[r²SCAN] Ni5GaAs (P4/mmm, #123): formation energy from the elements = -0.3 eV atom⁻¹
[SOGGA] Ti3MoCu3 (R3m), at 3 GPa: computed band-gap energy = 0.0 eV
[HSE06] bismuth phosphate (I41/amd, #141): volume = 13 Å³ per atom; vs observed: BiPO4 (P21/m): volume 13.44 Å³/atom (diffraction)
[r²SCAN+rVV10] CoAg3Au2Sn8 (Pm, #6): near-Fermi-level density of states (DOS, window half-width ≈ 0.4 eV) = 0.420 states/eV per atom
[r²SCAN] Co2Ag2Ni (I4mm) (remark: doubtful: it relaxed to a cell whose proportions differ from the given one's by over 8%): formation energy from the elements = 0.2 eV atom⁻¹
[RPA@r²SCAN] Ni2C (P42/mnm, #136): formation energy from the elements = 0.2 eV atom⁻¹
[HSE06] VMnAl2 (P4/mmm, #123): near-Fermi-level density of states (DOS, window half-width ≈ 0.2 eV) = 0.356 states/eV per atom, spin polarisation near the Fermi level = -44.78 %, maximum atom-resolved spin moment = 3.779 Bohr magnetons
[r²SCAN+rVV10] ZrSnSe4 (P2/m, #10): average nearest-neighbor distance at the 6-coordinate Sn site = 2.723 Å
[CHGNet 0.3.0+D3(BJ) (machine-learned potential)] gallium arsenate (C2/m, #12) (remark: doubtful: it relaxed to a cell whose proportions differ from the given one's by over 8%): volume = 11 Å³ per atom; vs observed: GaAsO4 (P3121): volume 13.61 Å³/atom (173 K, diffraction)
[GGA-PBEsol] Ge4Si7C (P3m1, #156): computed band-gap energy = 0.0 eV
[PBEsol+D3(BJ)] Hg2ZnSb2 (P3m1, #156), +0.5% equibiaxial strain in (0001): near-Fermi-level density of states (DOS, window half-width ≈ 0.2 eV) = 0.423 states/eV per atom
[GGA-PBEsol] Co3FePdNi3 (P4mm, #99): density = 9.616 g/cm³, mean nearest-neighbour (NN) spacing = 2.468 Å, a = 2.499 Å, unit-cell parameter c = 14.24 Å, average nearest-neighbor distance at the 12-coordinate Co site = 2.493 Å
[PBEsol+SOC] PtAu15 (P-6m2, #187): near-Fermi-level density of states (DOS, window half-width ≈ 0.4 eV) = 0.360 states/eV per atom
[GGA-PBEsol] MnGeO3 (R32) (remark: not the ground state): elastic stiffness constant C13 = 119.7 GPa, elastic stiffness constant C33 = 284.4 GPa, elastic stiffness constant C44 = 63.97 GPa, maximum atom-resolved spin moment = 4.128 Bohr magnetons, Poisson's ratio (Voigt–Reuss–Hill average) = 0.347, aggregate compressional wave velocity VP = 6.980 km/s; vs observed: MnGeO3 (ilmenite structure, R-3): longitudinal speed of sound 6.96 km/s (polycrystal); MnGeO3 (orthopyroxene (enstatite type), Pbca): ordered moment 4.27 μB (for Mn, 1.1 K, second Mn sublattice, neutron diffraction)
[PET-OMAD-S (machine-learned potential)] Ga4P3Bi (I-42m): incompressibility = 67 GPa
[r²SCAN] Zr3PO (R-3), R-3 order with 62% unlike pairs: volume = 17 Å³ per atom
[r²SCAN] HfZrPt12In2 (I4/mmm, #139), +4.5% equibiaxial strain in (110): volume = 17 Å³ per atom
[r²SCAN+D3(BJ)] zirconium disulfide (R-3m, #166): incompressibility = 37 GPa; vs observed: ZrS2 (P-3m1): bulk modulus 32.7 GPa (powder, synchrotron XRD without pressure medium)
[GGA-PBEsol] TiPtSn (P63/mmc, #194): formation energy from the elements = -0.6 eV atom⁻¹
[r²SCAN+D3(BJ)] Pb3Zn3Se4Te2 (P3m1, #156) (remark: doubtful: it includes the strain energy of another functional's geometry): formation energy from the elements = -0.5 eV atom⁻¹
[RPA@r²SCAN] Sc2ZnGeO5 (P3m1, #156): formation energy from the elements = -2.5 eV atom⁻¹
[HSE06] MnN (I4/mmm), +1% biaxial strain in the (100) plane: net magnetic moment μ = 0.0 μ_B/atom
[SCAN] Sn3SeTe2 (P-3m1, #164): volume = 30 Å³ per atom
[r²SCAN] Ca4TeSF4 (Cmmm, #65), +2.4% [010] uniaxial strain: computed Eg^dir = 3.152 eV